First-principles data

Task: estimate the PBEsol result for NaAgH2O2 (P21212) (+3% uniaxial strain along [100], other dimensions held).
Answer: average nearest-neighbor distance ⟨dNN⟩ 1.390 Å, shortest Na–neighbor distance in the first coordination shell 2.302 Å and largest Na–ligand distance in the first coordination shell 2.331 Å

Task: estimate the vdW-DF result for MgGeO3 (P4mm).
Answer: theoretical energy band gap 1.36 eV
In the lab, MgGeO3 (Pbca) shows an optical gap of 5.68 eV (polycrystal, 295 K, diffuse reflectance).

Task: estimate the PET-OMat-S (machine-learned potential) result for KBiHf2O6 (Amm2) (-0.75% biaxial strain in the (100) plane).
Answer: volume 14.2 Å3/atom

Q: What does PBEsol give for Fe3PtB2 (Fmm2) (on the lattice of Fe3NiB2)?
A: The average nearest-neighbor distance ⟨dNN⟩ is 2.106 Å and the mean distance between the platinum site and the 15 closest atoms is 2.462 Å.

Task: estimate the r²SCAN result for MoP (P-6m2) (+0.8% uniaxial strain along [0001]).
Answer: D(E) averaged from about 0.2 eV below to about 0.2 eV above EF 0.372 states/eV per atom, average vF 6.394 10⁵ m/s, strain-induced change in total energy 1.157 meV per atom and uniaxial stress (tension positive) 3.237 GPa

Q: What does rigid-ion Morse (force field) give for TiO2(B) (-3% biaxial strain in the (001) plane) (remark: doubtful: it relaxed to a cell whose proportions differ from the given one's by over 8%)?
A: The volume is 12.0 Å3/atom.
In the lab, unstrained TiO2 (P42/mnm) shows a volume of 10.41 Å³/atom (diffraction).

Q: What does PBE give for 4H-SiC (P63mc) (-0.8% biaxial strain in the (0001) plane)?
A: The total (electronic + ionic) dielectric constant is 10.5.
Experimentally, unstrained SiC (4H, P63mc) has a static permittivity of 9.7 (300 K).

Task: estimate the PW91 result for FeCoPdNi (Pmmm).
Answer: D(E) averaged from about 0.2 eV below to about 0.2 eV above EF 0.774 states/eV per atom, average vF 3.461 10⁵ m/s, DOS spin polarization near EF -61.59 % and largest local magnetic moment (spin contribution) 2.925 μ_B

Task: estimate the PBEsol result for a sheet of BAs.
Answer: ionization potential (IP) 4.96 eV

Task: estimate the MACE-MPA-0 (machine-learned potential) result for Ga2AlN3 (P63mc) (-2% biaxial strain in the (10-10) plane).
Answer: strain-induced change in total energy 10.17 meV per atom and mean in-plane stress σ∥ (positive = tensile) -7.297 GPa

Task: estimate the r²SCAN result for Pb4S2SeTe (Pmmm).
Answer: theoretical energy band gap 0.43 eV

Task: estimate the SevenNet-0 (machine-learned potential) result for MnFePtNi9 (Amm2).
Answer: formation energy -0.04 eV/atom

Task: estimate the PBE result for TaNbO5 (Pm).
Answer: theoretical direct band gap 2.265 eV

Q: What does PBEsol give for a sheet of AlTaSe2Te2?
A: The average nearest-neighbor distance ⟨dNN⟩ is 2.610 Å, the separation of the outermost nuclei along the surface normal is 3.428 Å, the cell parameter a is 3.398 Å, the lattice constant b is 6.756 Å and the mean distance between the tantalum site and the 6 closest atoms is 2.685 Å.

Q: What does r²SCAN give for HfZrCSe (R3m) (+2.4% biaxial strain in the (0001) plane)?
A: The theoretical energy band gap is 0.00 eV.

Task: estimate the r²SCAN result for Cd2MgSSe2 (I-4m2).
Answer: softest optical mode frequency at q = 0 (negative if unstable) 49.88 1/cm, orientationally averaged electronic relative permittivity εr,∞ 5.276 and long-wavelength index of refraction (isotropic average) 2.297

Q: What does LDA give for HfO2 (P42/nmc) (+1.5% biaxial strain in the (001) plane, other dimensions held)?
A: The theoretical energy band gap is 4.19 eV.
As measured, unstrained HfO2 (phase not stated) has a band gap of 5.9 eV.

Task: estimate the PBE result for Ba2BiTaO6 (R-3) (-2% biaxial strain in the (0001) plane).
Answer: harmonic mean of the directional hole effective masses 0.404 m_0 and mean in-plane stress σ∥ (positive = tensile) -4.238 GPa

Q: What does B3LYP give for HgBi2TiO6 (P4mm) (at 6 GPa)?
A: The theoretical energy band gap is 3.52 eV.

Task: estimate the EAM (force field) result for hcp Ni (P63/mmc) (started as hcp).
Answer: energy relative to fcc 20.44 meV per atom

Task: estimate the HSE06@PBE result for a freestanding sheet of MgP2SnS6 (+1.6% biaxial strain in its plane).
Answer: electron affinity (EA) 3.59 eV

Q: What does HSE03 give for TiSnO4 (Pnc2)?
A: The theoretical direct band gap is 4.199 eV.

Q: What does PBE give for Li2NbSbO6 (R3) (remark: doubtful)?
A: The harmonic mean of the directional hole effective masses is 2.542 m_0.

Q: What does PBE give for TaPtGe (P4/nmm) (at 6 GPa)?
A: The theoretical energy band gap is 0.00 eV.

Task: estimate the PET-OMat-S (machine-learned potential) result for PbVGe2 (P3m1).
Answer: volume 23.7 Å3/atom

Task: estimate the revPBE result for CsCl-type HfRu.
Answer: volume 17.4 Å3/atom
In experiments on HfRu (Pm-3m), the volume is 16.90 Å³/atom (diffraction).

Q: What does PBE give for CdHg2Te3 (C2) (-1.5% uniaxial strain along [100])?
A: The strain-induced change in total energy is 0.504 meV per atom and the uniaxial stress (tension positive) is -0.307 GPa.

Q: What does PW91 give for β-Si3N4 (+1% biaxial strain in the (10-10) plane)?
A: The harmonic mean of the directional hole effective masses is 0.985 m_0.

Q: What does PBE give for ScInAl2O6 (R3)?
A: The harmonic mean of the directional hole effective masses is 2.086 m_0.

Task: estimate the LDA result for ordered W0.5Mo0.5SSe (Pm) (-1.5% biaxial strain in the (001) plane).
Answer: theoretical energy band gap 0.73 eV
As measured, W0.5Mo0.5SSe (alloy, P63/mmc) has an optical gap of 1.74 eV (nanostructure, UV-Vis absorbance).

Q: What does GLLB-SC give for ideal β-cristobalite GeO2 (Fd-3m) (on the lattice of TiO2)?
A: The theoretical direct band gap is 3.210 eV.
In the lab, unstrained GeO2 (rutile, P42/mnm) shows a band gap of 4.68 eV (10 K, optical absorption).

Task: estimate the revPBE+D3 result for InAlNSb (R3m).
Answer: D(E) averaged from about 0.2 eV below to about 0.2 eV above EF 0.240 states/eV per atom